Mg5Mn12Ga12 (space group I-43m) by DFT-PBE → largest spin moment on one atom 3.130 μB
CsFeTlF6 (space group Imma, no. 74) by PBE+U → largest spin moment on one atom 3.780 μB
CrSi3P3 (space group P21) by DFT-PBE → largest spin moment on one atom 2.600 μB
LiCr8O13 (space group R-3, no. 148) by DFT-r2SCAN → largest spin moment on one atom 2.830 μB
Li2MgMn3O8 (space group R-3m, no. 166), under uniaxial strain of +2.4% in the [0001] direction, other dimensions fixed by DFT-PBEsol → largest spin moment on one atom 2.772 μB, energy relative to the unstrained cell 2.780 meV/atom, uniaxial stress, positive in tension 4.220 GPa; vs lab value: unstrained Li2MgMn3O8 (cation-ordered cubic spinel, P4332): ordered moment = 3 μB (powder, for Mn, 1.8 K, SQUID magnetisation isotherm up to 7 T)
Mn2SeTe (space group P2/m), +3% uniaxial strain along [001], other dimensions held by DFT-r2SCAN → largest spin moment on one atom 4.407 μB, energy relative to the unstrained cell 6.830 meV/atom, uniaxial stress, positive in tension 2.997 GPa
Cs2Cu2Cl3Br3 (space group Cm), +1.6% uniaxial strain along [010], other dimensions held by DFT-PBEsol → largest spin moment on one atom 0.466 μB
CdMnO2 (space group C2/m) by WC → largest spin moment on one atom 4.045 μB